{"compound": "wurtzite MgO", "system": "-2.4% uniaxial strain along [1-100]", "method": "MACE-MPA-0+D3(BJ) (machine-learned potential)", "remark": "without LO-TO splitting", "highest optical phonon frequency at Γ [1/cm]": 537, "experimental value": "unstrained MgO (rocksalt, Fm-3m): highest zone-centre phonon = 396.5 cm⁻¹ (single crystal, 295 K, infrared reflectance)"}
{"compound": "Ge2ZrNbO6", "space_group": "P4/mmm", "method": "SevenNet-l3i5 (machine-learned potential)", "remark": "without LO-TO splitting", "highest optical phonon frequency at Γ [1/cm]": 742}